| Compound | Space group | Case | Method | Volume per atom [A^3/atom] | expt. |
|---|---|---|---|---|---|
| SbSeSn | Pnna | - | rev-vdW-DF2 | 33.4 | - |
| K2NiF4-type Ca₂GeO₄ | - | (100) in-plane biaxial strain of -0.75% | CHGNet 0.3.0 (machine-learned potential) | 12.0 | unstrained Ca2GeO4 (Pnma): volume 14.46 Å³/atom (295 K, diffraction) |
| Ag₂Bi₂O₄Se₂Zr | I4/mmm | (001) in-plane biaxial strain of -1.5% | DFT-PBEsol | 15.9 | - |
| AgSbSe | Pnma | -0.8% uniaxial strain parallel to [001] | DFT-HSE06 | 29.7 | - |
| AlAs₂GaIn₂Sb₂ | Cm | -1.6% uniaxial strain parallel to [001] | DFT-PBEsol | 28.2 | - |
| ordered Mg₀.₂Cd₀.₈O | I4/m | -2% uniaxial strain parallel to [100] | DFT-r2SCAN | 12.4 | - |
| Ga2Al2B3As7 | R3m | - | DFT-PBEsol | 18.7 | - |
| CaLa₂MnO₆ | R-3 | - | optPBE-vdW | 13.4 | - |
| coesite (SiO2) | C2/c | - | DFT-HSE06 | 11.6 | volume 11.38 Å³/atom (diffraction) |
| BaCrF₆ | Fm-3m | - | DFT-r2SCAN | 21.5 | BaCrF6 (R-3m): volume 13.83 Å³/atom (diffraction) |
| Co₃CuNi₂ | P4mm | - | DFT-PBEsol | 10.5 | - |
| CHfInNb | P-3m1 | - | OFR2 | 16.4 | - |